| crystal | symmetry | case | theory | remark | result | measured |
|---|---|---|---|---|---|---|
| Ca₃AlGa₂Si₂NbO₁₄ | C2 | - | DFT-PBEsol | - | volume 12.1 Å³/atom | - |
| D019 Fe₃Sn | - | +1% uniaxial strain along [1-100], other dimensions held | DFT (r2SCAN) | - | net moment 2.00 μB/atom | unstrained Fe3Sn (P63/mmc): saturation moment per atom = 1.7 μB (single crystal, 2 K, SQUID magnetometry) |
| Zr₅Si | R32 | on the lattice of Ti5Si | hybrid DFT (HSE06) | - | calculated band gap 0.00 eV | - |
| cobalt digermanide (CoGe₂) | Pnnm | on the lattice of IrGe2 | DFT (r2SCAN) | without LO-TO splitting | top optical phonon 297 cm-1 | - |